DFT results

WTiO4 (P21/c); DFT-PBE; shortest distance between two atoms: 1.984 Å
ordered In₀.₂₅Ga₀.₇₅Se (P3m1), Bi at the Se position (site 3 of 4), 1 out of 16; DFT-HSE06 (remark: doubtful); net spin moment of the cell: 0.500 μB; largest spin moment on one atom: 0.157 μB
magnesium indium selenide (MgIn₂Se₄) (R3̄m); rev-vdW-DF2; lattice constant a: 4.098 Å; lattice constant c: 39.86 Å; density: 4.898 g/cm³; mean distance to the nearest neighbour: 2.597 Å; mean spacing of the layers: 13.29 Å [expt.: a = 4.03, c = 39.7 Å]
γ-germanium(IV) nitride (Fd3̄m), C at the N position, x_C = 3.12%; HSE06+D3(BJ); calculated widest gap near the Fermi level: 2.438 eV; calculated gap between filled and empty levels: 0.000 eV; net spin moment of the cell: 1 μB; largest spin moment on one atom: 0.281 μB
ordered Mg₀.₂₅Cd₀.₇₅I₂, nanosheet; PET-OMAD-S (machine-learned potential); formation energy: -0.8 eV/atom
manganese iron gallium arsenide (MnFeGaAs) (P2₁), (0 0 1) surface plane, film 4.7 angstroms in thickness; DFT-PBEsol; work function: 4.5 eV
ordered Zr₀.₅Ti₀.₅Si (0 1 0) surface (P2₁/m), film 5.5 angstroms in thickness; DFT (LDA); mean distance to the nearest neighbour: 2.469 Å; distance between the film's outermost nuclei: 3.861 Å; shortest distance between two atoms: 2.357 Å
CoNiGeSi (Pmn21), (010) surface, 10.5 Å film; DFT-PBEsol; work function: 4.8 eV
intermetallic PtInAl (I4̄m2), neutral Pt antisite on the In site, biaxially strained by +3.6% in the (001) plane, supercell of 24 atoms, pure-element chemical potentials; DFT-PBEsol (remark: doubtful); formation energy: 0.7 eV
orthorhombic osmium diboride (1 0 0) surface, film 5.7 angstroms in thickness; MS2 (remark: doubtful: it includes the strain energy of another functional's geometry); surface energy: 2.8 J/m2
BaHCl (P4/nmm), (100) surface, 8.8 Å film; DFT-HSE06; ionization potential: 5.7 eV
CuGaSSe (P3m1); DFT-PBE; lattice constant a: 3.938 Å; lattice constant c: 6.412 Å; density: 4.712 g/cm³; mean distance to the nearest neighbour: 2.355 Å; shortest distance between two atoms: 2.324 Å
tin silicide (SnSi₅) (P2₁/m); DFT-r2SCAN; electron effective mass: 0.27 m_e
L12 MnNi₃ (1 1 1) surface (Pm3̄m), film 8.2 angstroms in thickness; DFT-PBE; calculated band gap: 0.0 eV [expt.: bulk MnNi3 (ordered fcc, Pm-3m): band gap = 0 eV (metallic, no gap)]
ordered Ga₀.₅Al₀.₅N (112̄0) surface (P3m1), film 6.3 angstroms in thickness; PET-OMat-S (machine-learned potential); surface energy: 1.9 J/m2
FeAl (Pm-3m), (110) surface, 4.1 Å film; DFT-PBEsol; density of states within about 0.2 eV of the Fermi level: 0.939 states/eV per atom; spin polarisation near the Fermi level: -50.57 %; largest spin moment on one atom: 2.348 μB
lithium bromide (LiBr), thin (001)-oriented layer, thickness ≈ 14 Å, Na substituted for the outermost Li; PBE+D3(BJ); calculated band gap: 4.7 eV
MgNi2O4 (I41/a), Mn substituting for Ni, 25% Mn; DFT-PBEsol; density of states within about 0.4 eV of the Fermi level: 0.351 states/eV per atom; spin polarisation near the Fermi level: 58.44 %; net spin moment of the cell: 6.998 μB; largest spin moment on one atom: 2.711 μB
Ti₂ZrCN₂ (112̄0) surface (P3m1), film 7.7 angstroms in thickness; DFT-PBEsol; work function: 3.2 eV
ordered Ge₀.₅Si₀.₅O₂ (0 0 1) surface (P2₁), film 21.1 angstroms in thickness; PW91; ionization potential: 8.0 eV
Nb2WCN2 (P3m1), O substituting for N (next to 6 Nb), 1 in 8; DFT-PBE (remark: doubtful: it includes the strain energy of another functional's geometry); substitution energy: -1.3 eV
ordered Sn₀.₂₅Si₀.₅Ge₀.₂₅O₂ (P1); rigid-ion Morse (force field); elastic Debye temperature: 300.4 K
ordered Cs₀.₅K₁.₅Se₀.₅S₂.₅ (Cm); DFT-PBE (remark: doubtful: it includes the strain energy of another functional's geometry); energy of mixing from CsK3Se6 and CsK3S6 in the Cm structure: 2.447 meV/atom
intermetallic Mn₂CoNi (1 1 0) surface (P4/mmm), film 8.1 angstroms in thickness; DFT-PBEsol; mean distance to the nearest neighbour: 2.389 Å; distance between the film's outermost nuclei: 6.111 Å; shortest distance between two atoms: 2.313 Å
ordered LuSe₀.₂₅S₀.₇₅ (Pm3̄m); DFT-r2SCAN; bulk modulus: 106 GPa
intermetallic YIrAl (Imma); DFT-r2SCAN (remark: doubtful: it includes the strain energy of another functional's geometry); formation energy: -0.9 eV/atom
intermetallic Ni₃Fe (I4/mmm); DFT-PBE; formation energy: -0.1 eV/atom
Si₇C (P4̄3m), neutral H in an interstitial position, 32-site supercell; DFT-PBE (remark: doubtful); density of states within about 0.4 eV of the Fermi level: 0.150 states/eV per atom
ordered PtGe₀.₂₅Si₀.₇₅ (Pm), As at the Si position (site 1 of 3), x_As = 16.7%; DFT-PBEsol; density of states within about 0.4 eV of the Fermi level: 0.305 states/eV per atom
SrHBr (P4/nmm); PBE+D3 (remark: doubtful: it includes the strain energy of another functional's geometry); formation energy: -1.6 eV/atom
trigonal selenium (P3₂21); DFT (LDA) (remark: doubtful: the gap is so narrow that the bands may be inverted); hole mass (harmonic mean over directions): 0.142 m_e [expt.: hole mass = 1.4 m_e (trigonal, density-of-states)]
ordered Sn₀.₅Ge₀.₅Se₀.₅Te₀.₅ (Pm); r²SCAN+rVV10; hole mass (harmonic mean over directions): 0.263 m_e